DFT results

Li₃Sb [Pm3̄n] / PBEsol / volume 17.5 Å3/atom; vs experimental value: Li3Sb (Fm-3m): volume 17.64 Å³/atom (diffraction)
Li3AgCl4 [R3m] / PET-OMat-S (machine-learned potential) / volume 22.5 Å3/atom
ScZrIr₂ [C2/m] / HISS / volume 17.0 Å3/atom
BaSrLa₂Au₄Sn₄ [C2/m] / PBEsol / volume 27.1 Å3/atom
GaAl₆Sb₃As₄ [C2/m] / SCAN+rVV10 / volume 20.4 Å3/atom
NbVCu₈ [Cmmm] / HSE06 / volume 12.7 Å3/atom
WTiGeSi₃ [P4/mmm] / PBEsol / volume 14.0 Å3/atom
ScMoV₄ [F4̄3m] / rMS-RPBEl / volume 15.3 Å3/atom